Simulation summary

Crystal  Space group  System  Method  Remark  Average volume per atom [Å³/atom]  lab value
Cu2InScO4  P2/m  -  PBEsol  -  13.2  -
stannite Ag2ZnSiS4  -  -  optPBE-vdW  -  21.5  -
Sc3GaO (scandium gallium oxide)  Pm-3m  -  LDA  -  15.4  -
Zn2Si  Fm-3m  +1% biaxial strain in the (001) plane  OFR2  -  16.5  -
CsBrF2  P63/mmc  -  BLYP  doubtful: it relaxed to a cell whose proportions differ from the given one's by over 8%  33.7  -
Cu-Ag-Au compound Cu10AgAu  C2/m  -  r2SCAN  -  12.5  -
Ca3Cu2Zn2P4 (calcium copper zinc phosphide)  P-3m1  uniaxially strained by -3% along [0001]  r2SCAN  -  18.2  unstrained Ca3Cu2Zn2P4 (P-3m1): volume 18.71 Å³/atom (diffraction)
CsIrTe2 (cesium iridium telluride)  P6_3/mmc  -  HSE06  -  30.6  -
CaMg3Se4 (calcium magnesium selenide)  Cm  -  r2SCAN  -  28.4  -
HgSb2 (mercury antimonide)  P-3m1  -  r2SCAN  -  29.8  -
In2BiPO8  Immm  -  MACE-MPA-0+D3(BJ) (machine-learned potential)  -  12.0  -
LaSb2B2N  I4/mmm  -  LAK  -  19.4  -